First-principles data

* Mn<sub>2</sub>Co<sub>2</sub>N (space group Cmmm): MACE-MPA-0 (machine-learned potential) V/N 10.5 Å3/atom
* CuC5N3H4S (space group P21), -1% biaxial strain in the (001) plane: PBE+D3(BJ) lattice parameter a 3.699 Å, b 10.45 Å, cell length c 8.250 Å, volumetric mass density 2.119 g/cm³, mean nearest-neighbor separation 1.234 Å, shortest Cu nearest-neighbour distance 1.883 Å
* HfCu<sub>2</sub>Al (space group P4mm): r²SCAN lowest ω<sub>opt</sub>(Γ) (< 0 if imaginary) 124.1 cm-1
* Se<sub>3</sub>As<sub>2</sub>S<sub>11</sub> (space group P-1), uniaxial strain ε = +1.6% along [001]: PET-OMat-S+D3(BJ) (machine-learned potential) E(ε) − E(0) 0.478 meV/atom, axial stress under uniaxial loading (tensile positive) 0.406 GPa
* MgZnO2 (space group P3m1): r²SCAN bulk modulus B<sub>0</sub> 137 GPa
* Fe<sub>2</sub>SeTe (space group P4mm): rev-vdW-DF2 V/N 19.4 Å3/atom
* TiNiSi<sub>2</sub> (space group P4/mmm), ε<sub>biax</sub> = +1.5% in the (110) plane: GGA-PBEsol V/N 12.7 Å3/atom
* B2 VRu (space group Pm-3m): GGA-PBEsol volumetric mass density 9.594 g/cm³, mean nearest-neighbor separation 2.576 Å, lattice parameter a 2.974 Å, ⟨d⟩ from the V site to its 8 NNs 2.576 Å; vs expt.: a = 3 Å (diffraction)
* Cd<sub>6</sub>S<sub>2</sub>Se<sub>3</sub>Te (space group P31m), uniaxial strain ε = +2.4% along [0001]: HSE06@PBE calculated lowest direct bandgap 1.552 eV
* PdAgAuIn (space group P3m1): PET-OMat-S (machine-learned potential) C<sub>44</sub> 37.71 GPa, Poisson's ratio ν<sub>H</sub> in the Hill approximation 0.404, polycrystalline longitudinal elastic wave velocity v<sub>l</sub> 3.097 km/s, transverse wave speed c<sub>T</sub> in a polycrystalline solid 1.244 km/s, Debye temperature (elastic) 158.0 K
* CrN (space group P-6m2), ε<sub>biax</sub> = -2.4% in the (11-20) plane: GGA-PBE ε<sub>zz</sub> (z normal to the (11-20) plane) 1.327 %
* La2YAlO6 (space group P4/mmm): r²SCAN calculated lowest direct bandgap 2.283 eV